DFT results

Within r2SCAN meta-GGA, KTaSe3 (space group P63mc) is found to have an energy of formation of -1.09 eV per atom.

Within r²SCAN+rVV10, Tl2PbHgSe4 (space group I222) is found to have a net moment of 0.00 μB per atom.

VO2 (vanadium dioxide) (space group Pmma) was studied in a learned potential, on a structure that the potential relaxed and DFT didn't, where its volume by a learned potential, on a structure that it relaxed and DFT didn't equals 10.06 Å³ per atom, its formation energy by a learned potential, on a structure that it relaxed and DFT didn't equals -2.419 eV per atom and its energy above rivals by a learned potential, on a structure that it relaxed and DFT didn't equals 67 meV per atom. As measured, VO2 (P21/c) has a volume of 9.84 Å³/atom (diffraction) and a formation enthalpy of -714.1 kJ/mol (298 K).

Within r2SCAN meta-GGA, BiNiO3 (bismuth nickelate) (space group R3c) is found to have a density of 9.19 g/cm³, an energy above competing phases of 32 meV/atom and a cohesive energy of 4.24 eV/atom.